Calculated properties

[r2SCAN] AgMgP [F4̄3m, no. 216], neutral antisite phosphorus on the magnesium sublattice (PMg), 24-atom host supercell (remark: doubtful): net spin moment of the cell = 0.356 μB, largest spin moment on one atom = 0.101 μB
[WC] TiScSr₂O₆ [C2/m, no. 12], neutral oxygen self-interstitial (Oᵢ), 30-atom host supercell: density of states within about 0.4 eV of the Fermi level = 0.413 states/eV per atom, net spin moment of the cell = 0.002 μB, largest spin moment on one atom = 0.000 μB
[PBEsol] IrLaSbO₆ [P312, no. 149]: density of states within about 0.4 eV of the Fermi level = 0.477 states/eV per atom, spin polarisation near the Fermi level = -39.83 %, largest spin moment on one atom = 0.509 μB
[SevenNet-l3i5 (machine-learned potential)] ordered Sn₀.₃Ge₀.₁Si₀.₆ [Cm, no. 8], neutral silicon-site vacancy (VSi) (site 4 of 6), relative to the pure elements, supercell of 30 atoms: formation energy = 0.83 eV
[r2SCAN+D3(BJ)-ATM] MgCaLi₂Cl₆ [R3, no. 146], antimony atom occupying a magnesium lattice site (SbMg), 1/4 substitution: net spin moment of the cell = 1 μB, largest spin moment on one atom = 0.423 μB
[LDA] HfSTe, Br substituting for S in a sheet, 25% Br (remark: doubtful): work function = 4.67 eV
[HSE06] IrNiCu2 [P4mm], (110) surface, 3.7 Å film: calculated band gap = 0.00 eV
[HSE06] ordered GaP₀.₄Sb₀.₆ [Imm2, no. 44]: calculated smallest direct gap = 0.799 eV [experiment: GaP0.4Sb0.6 (alloy, zinc blende, F-43m): band gap 1.04 eV (film, 300 K, spectroscopic ellipsometry)]